First-principles data

Q: What does DFT (PBE) give for MnCoOS (space group Cm, monoclinic) (+2% strain along the [010] axis, no transverse cell relaxation)?
A: The largest spin moment on one atom is 4.106 μB, the energy relative to the unstrained cell is 1.830 meV/atom and the uniaxial stress, positive in tension is 2.288 GPa.

Q: What does DFT (PBE) give for HfTi₃O₈ (space group Cm, monoclinic) (+2.4% isotropic strain within the (001) plane)?
A: The mean electron effective mass is 0.76 m_e.

Task: estimate the DFT-LDA result for InAlAsP (space group Pmm2, orthorhombic) (lattice parameters set to InGaAsP values) (remark: without LO-TO splitting).
Answer: highest zone-center phonon frequency 407 cm-1

Task: estimate the DFT (PBEsol) result for Fe₂AgCo (space group Cmmm, orthorhombic).
Answer: density 9.144 g/cm³, mean distance to the nearest neighbour 2.446 Å, lattice constant c 2.741 Å and mean distance from the Ag site to its 14 nearest neighbours 2.758 Å

Q: What does r2SCAN meta-GGA give for a 2D sheet of Sn₂SSe₃ (lattice parameters set to Mo₂SSe₃ values) (remark: doubtful)?
A: The density of states within about 0.2 eV of the Fermi level is 0.312 states/eV per atom.

Task: estimate the PET-OMat-S (machine-learned potential) result for TaNbRu₂ (space group P4/mmm, tetragonal).
Answer: volume 16.2 Å³/atom

Task: estimate the DFT (PBEsol) result for Si₂GeSn (space group R3m, rhombohedral).
Answer: formation energy 0.12 eV/atom

Q: What does DFT (PBE) give for zincblende TiC (space group F4̄3m, cubic)?
A: The computed smallest direct gap is 0.447 eV.

Q: What does DFT (PBEsol) give for a 2D sheet of GeBiSbTe₄?
A: The lattice constant a is 4.220 Å, the mean distance to the nearest neighbour is 2.966 Å and the height between the outermost atoms is 11.01 Å.

Q: What does PET-OMat-S (machine-learned potential) give for ScTaMo₄ (space group F4̄3m, cubic)?
A: The bulk modulus is 197 GPa.

Task: estimate the PW91 result for Ba2CuSe3 (space group P-6).
Answer: net magnetic moment 0.09 μB/atom

Task: estimate the SevenNet-0 (machine-learned potential) result for CsSrBr3 (space group Pnma) (+2% biaxial strain in the (001) plane).
Answer: volume 43.1 Å³/atom

Task: estimate the WC result for AlB2-type YB2 (space group P6/mmm) (+2.4% biaxial strain in the (0001) plane, other dimensions held).
Answer: density of states within about 0.2 eV of the Fermi level 0.322 states/eV per atom and mean Fermi velocity 6.001 10⁵ m/s

Q: What does r2SCAN meta-GGA give for wurtzite CdTe?
A: The computed smallest direct gap is 1.300 eV.
When CdTe (P63mc) is measured, the band gap is 1.47 eV (film, UV-Vis absorption).

Task: estimate the DFT (PBE) result for FeNi₃ (space group Cmmm, orthorhombic) (lattice parameters set to PdNi₃ values).
Answer: density of states within about 0.2 eV of the Fermi level 1.136 states/eV per atom, mean Fermi velocity 2.653 10⁵ m/s, spin polarisation near the Fermi level -71.43 % and largest spin moment on one atom 2.839 μB
As measured, unstrained FeNi3 (Cu3Au type (L1_2), Pm-3m) has an ordered moment of 2.97 μB (for Fe, 298 K, neutron diffraction and magnetization).

Task: estimate the optB88-vdW result for Au₃Zn (space group Pm3̄m, cubic).
Answer: formation energy -0.13 eV/atom